{"formula": "ScGe₂SbTe₅", "sg": "P3m1, trigonal", "case": "(0001) biaxial strain, ε∥ = -2.4%, ε⊥ = 0", "xc": "B3LYP", "remark": "doubtful: the step to a band edge, which was taken from another method's bands, may not hold here", "calculated smallest direct gap [eV]": 1.065}
{"formula": "Na₂CdF₂Cl₂", "sg": "P4/mmm, tetragonal", "xc": "PBE0", "calculated smallest direct gap [eV]": 6.014}
{"formula": "BiSbSeTe₂", "sg": "Cm, monoclinic", "case": "(001) biaxial strain, ε = +4.5%", "xc": "HSE06@PBE", "calculated smallest direct gap [eV]": 0.633}
{"formula": "cubic perovskite LaAlO₃", "xc": "optB88-vdW", "calculated smallest direct gap [eV]": 3.667, "experimental value": "LaAlO3 (R-3c): band gap 5.6 eV (single crystal, optical measurement)"}
{"formula": "rhombohedral BaTiO₃", "sg": "R3m, rhombohedral", "case": "(0001) biaxial strain, ε = +2.4%", "xc": "PBE", "calculated smallest direct gap [eV]": 3.147, "experimental value": "unstrained BaTiO3 (P4mm): smallest direct gap 3.05 eV (298 K, optical absorption)"}
{"formula": "MgSiN₂", "sg": "R3m, rhombohedral", "case": "(0001) biaxial strain, ε = +3%", "xc": "HSE06@PBE", "calculated smallest direct gap [eV]": 2.462, "experimental value": "MgSiN2 (Pna21): smallest direct gap 6.35 eV (film, optical transmittance)"}
{"formula": "LiPSe2", "sg": "Cc", "xc": "PBE", "calculated smallest direct gap [eV]": 0.979}
{"formula": "Mg₃Zn₂O₅", "sg": "R3̄m, rhombohedral", "case": "uniaxially strained by +3% along [0001]", "xc": "PBE", "calculated smallest direct gap [eV]": 2.790}
{"formula": "SnPtS₄", "case": "nanosheet, biaxial in-plane strain ε = -1%", "xc": "PBE", "calculated smallest direct gap [eV]": 1.754}
{"formula": "WMo₃Se₂Te₆", "sg": "Pm, monoclinic", "case": "(001) biaxial strain, ε = -0.5%", "xc": "HSE06@PBE", "calculated smallest direct gap [eV]": 1.261}
{"formula": "La₂ScAlO₆", "sg": "R3̄, rhombohedral", "case": "(0001) biaxial strain, ε∥ = +1.6%, ε⊥ = 0", "xc": "HSEsol", "calculated smallest direct gap [eV]": 6.096}
{"formula": "OsS₂", "sg": "Pa3̄, cubic", "case": "at the lattice parameters of FeS₂", "xc": "HSE06", "calculated smallest direct gap [eV]": 1.234}